Calculated properties

1. Ag7Ge (space group Fm-3m): OFR2 volume per atom 16.8 Å3/atom
2. Ca2NiN2 (space group C2/m): r2SCAN volume per atom 15.0 Å3/atom [observed: Ca2NiN2 (I4/mmm): volume 15.56 Å³/atom (297 K, diffraction)]
3. AlB2NSb2 (space group P3m1): PET-MAD-S 1.6 (machine-learned potential) volume per atom 15.9 Å3/atom
4. MgBeZn2Te4 (space group P3m1): PET-MAD-S 1.6 (machine-learned potential) volume per atom 28.3 Å3/atom